First-principles data

SrCaCd₄Sb₄ in P3̄m1, +1% biaxial strain in the (0001) plane by MACE-MPA-0 (machine-learned potential) -> volume 30.9 Å3/atom
HfNbN2 in P3m1 by MACE-MPA-0 (machine-learned potential) (remark: doubtful: it relaxed to a cell whose proportions differ from the given one's by over 8%) -> volume 13.7 Å3/atom
PtGe in P2₁3 by DFT (PBEsol) -> volume 16.1 Å3/atom; vs lab value: PtGe (Pnma): volume = 16.08 Å³/atom (diffraction)
WVC2 in Pmm2 by r2SCAN meta-GGA -> volume 9.9 Å3/atom
TaWCo6 in P-6m2, -1.2% uniaxial strain along [11-20] by PET-MAD-S 1.6 (machine-learned potential) -> volume 11.3 Å3/atom
GeBiSbS₄ in I4̄m2 by rSCAN -> volume 23.7 Å3/atom
HgZnTe2 in R3m, +2.4% biaxial strain in the (0001) plane by DFT (PBEsol) -> volume 32.1 Å3/atom
δ1-MoN by rSCAN -> volume 10.1 Å3/atom; vs lab value: MoN (P63mc): volume = 10.01 Å³/atom (diffraction)
SiGe in P3m1 by GFN1-xTB (tight binding) -> volume 23.1 Å3/atom
TaNbRu₂ in P4/mmm by AM05 -> volume 15.5 Å3/atom
SnGeSiO₆ in P2 by MACE-MPA-0 (machine-learned potential) -> volume 17.6 Å3/atom
BaSrTi2O6 in Amm2, -4.5% uniaxial strain along [001] by PET-OMAD-S+D3(BJ) (machine-learned potential) -> volume 11.6 Å3/atom
Mg₂PbSn₂S₅ in I4/mmm by DFT (PBE) -> volume 23.0 Å3/atom
TaVMoO₈ in P1, P1 order with 80% unlike pairs by DFT (PBEsol) -> volume 13.3 Å3/atom
antiperovskite Cr₃PtN by MACE-MPA-0 (machine-learned potential) -> volume 11.2 Å3/atom
Mo5B2Si in I4/mcm, at 10 GPa by r2SCAN meta-GGA -> volume 12.2 Å3/atom; vs lab value: Mo5B2Si (I4/mcm) at ambient pressure: volume = 12.47 Å³/atom (diffraction)
CsCl-type NiAl by r2SCAN meta-GGA -> volume 11.7 Å3/atom; vs lab value: volume = 11.96 Å³/atom (diffraction)
WSiAs in P4/nmm by DFT (PBE) -> volume 15.7 Å3/atom
CsLuTi2O6 in Amm2, at 4.5 GPa by SevenNet-l3i5 (machine-learned potential) -> volume 12.5 Å3/atom
AlN, +3.6% biaxial strain in the (0001) plane by PBE+D4 -> volume 10.9 Å3/atom; vs lab value: unstrained AlN (P63mc): volume = 10.43 Å³/atom (diffraction)
chalcopyrite ZnSiAs₂ by r2SCAN meta-GGA -> volume 21.5 Å3/atom
Al₄Se₃S in P3m1 by PBE+D3(BJ) -> volume 23.7 Å3/atom
Sc₂AsPO₈ in I4̄m2, -1.5% biaxial strain in the (001) plane by PET-OMat-S (machine-learned potential) -> volume 11.2 Å3/atom
Sc₃In₂N₅ in C2/m by MACE-MPA-0 (machine-learned potential) -> volume 12.1 Å3/atom